DFT results

tetragonal FePb₄ (space group P4/mcc), in the unit cell of FeSn₄ by MS1 => magnetic moment 0.5 μB per atom
rhombohedral ZnInAsTe (space group R3m) by LDA => formation energy -0.2 eV per atom
orthorhombic MoPt₂ (space group Immm), +1% biaxial strain parallel to (010) by MEAM (force field) => volume 15 Å³ per atom; vs lab value: unstrained MoPt2 (Immm): volume = 14.77 Å³/atom (diffraction)
tetragonal MoRu₅Si₄ (space group P4/mmm) by GGA-PBEsol => bulk modulus 284 GPa
PtLi8 (space group I4/mmm), -3.6% biaxial strain in the (001) plane, other dimensions held by SCAN+rVV10 => density of states within about 0.2 eV of the Fermi level 0.377 states/eV per atom
monoclinic CdMnTe₂ (space group Cm), -2% biaxial strain parallel to (001) by SevenNet-0 (machine-learned potential) => volume 34 Å³ per atom
cubic Pd₃Al (space group Pm-3m) by EAM (force field) => longitudinal speed of sound in a polycrystal 4.713 km/s, transverse speed of sound in a polycrystal 2.137 km/s, elastic Debye temperature 289.8 K
Gd3S2F4 (space group I4/mmm) by HSEsol => magnetic moment 2.3 μB per atom
tetragonal HfMn₂AsP (space group P4/nmm) by r²SCAN (remark: doubtful: the cells may be in different spin or electronic states, so their differences needn't come from the stated change) => density 9.068 g/cm³, mean distance to the nearest neighbour 2.419 Å, lattice constant a 3.792 Å, lattice constant c 10.04 Å
rhombohedral PtPbH₆ (space group R-3m) by PET-OMat-S (machine-learned potential) => elastic constant C44 16.71 GPa, Poisson's ratio (Hill average) 0.289, longitudinal speed of sound in a polycrystal 2.810 km/s, transverse speed of sound in a polycrystal 1.532 km/s, elastic Debye temperature 232.2 K
FeSi2 (space group Fm-3m) by optB88-vdW (remark: doubtful: it includes the strain energy of another functional's geometry) => energy relative to the Cmce structure 166.0 meV/atom
rhombohedral SbInF₆ (space group R-3) by sX-LDA (remark: doubtful: it relaxed to a cell whose proportions differ from the given one's by over 8%) => electron effective mass 0.50 electron masses
monoclinic Zr₄Pt₄SnGeSi₂ (space group Pm) by GGA-PBEsol => volume 19 Å³ per atom
In3Se2S2 (space group C2/m) by r²SCAN => formation energy -0.6 eV per atom
rhombohedral VSi₄C₅ (space group R3m) by r²SCAN => formation energy -0.2 eV per atom
monoclinic Y₂C₃N₆ (space group C2/m), +1% uniaxial deformation along [010] by SevenNet-l3i5 (machine-learned potential) => volume 13 Å³ per atom